formula	symmetry	functional	elastic shear modulus [GPa]	elastic modulus [GPa]	experiment
Cs3Mg3O16TaW3	R3c	r2SCAN+U	14	34	-
O6SrV2	C2/m	r2SCAN	22	52	-
CoInZr	P-62m	r2SCAN	60	155	-
HgSe	Pnma	r2SCAN	8	20	HgSe (F-43m): shear modulus = 14.8 GPa (isotropic average of measured elastic constants)